compound; symmetry; system; functional; bulk modulus [GPa]; experimental value
AuCuGe2; P-3m1, trigonal; -; GGA-PBEsol; 108; -
IrCuAl; F-43m, cubic; -; PET-OMAD-S (machine-learned potential); 171; -
InN; Cmc2_1, orthorhombic; -; PET-OMAD-S (machine-learned potential); 129; InN (P63mc): bulk modulus = 126 GPa (powder)
α-Sn; -; pressurized to 2 GPa; PET-OMAD-S (machine-learned potential); 47; Sn (diamond cubic (alpha), Fd-3m) at ambient pressure: bulk modulus = 43 GPa